{"formula": "pirquitasite (Ag₂ZnSnS₄)", "sg": "I-4, tetragonal", "xc": "HSE06", "calculated band gap [eV]": 1.69}
{"formula": "wurtz-kesterite Li₂ZnSnS₄", "xc": "HSE06", "calculated band gap [eV]": 3.38, "measured": "band gap 2.87 eV (powder, diffuse reflectance)"}
{"formula": "CrAl₆", "sg": "Cmcm, orthorhombic", "xc": "r2SCAN", "calculated band gap [eV]": 0.00}
{"formula": "NaMn₅Br₁₂", "sg": "C2/m, monoclinic", "xc": "r2SCAN+U+rVV10", "calculated band gap [eV]": 0.20}
{"formula": "YInSe3", "sg": "Pnma", "xc": "r2SCAN+rVV10", "calculated band gap [eV]": 0.81}
{"formula": "Ba2N", "sg": "R-3m", "xc": "r2SCAN", "calculated band gap [eV]": 0.00, "measured": "band gap 0 eV (metallic, no gap)"}
{"formula": "KAg₂AsO₄", "sg": "I-42m, tetragonal", "xc": "r2SCAN+rVV10", "calculated band gap [eV]": 0.56}
{"formula": "MgCd₂S₃", "sg": "Imm2, orthorhombic", "xc": "HSE06", "calculated band gap [eV]": 2.82}
{"formula": "La2InN", "sg": "Cmcm", "xc": "HSE06", "calculated band gap [eV]": 0.00}
{"formula": "Gd₃InO₆", "sg": "R-3, rhombohedral", "xc": "HSE06", "calculated band gap [eV]": 5.03}
{"formula": "α-Li₂O", "xc": "r2SCAN", "calculated band gap [eV]": 5.75, "measured": "band gap 8.0 eV"}
{"formula": "LaSbS₃", "sg": "Pnma, orthorhombic", "xc": "DD-RSH-CAM with spin-orbit coupling", "calculated band gap [eV]": 1.89}
{"formula": "RbNaS", "sg": "P4/nmm, tetragonal", "xc": "HSE06", "calculated band gap [eV]": 3.47}
{"formula": "CdGaSbS", "sg": "R3m, rhombohedral", "xc": "r2SCAN", "calculated band gap [eV]": 0.53}
{"formula": "Sc3P", "sg": "Pnma", "xc": "r2SCAN+rVV10", "calculated band gap [eV]": 0.00}
{"formula": "Sr₂PdHg", "sg": "Fm-3m, cubic", "xc": "r2SCAN+rVV10", "calculated band gap [eV]": 0.00}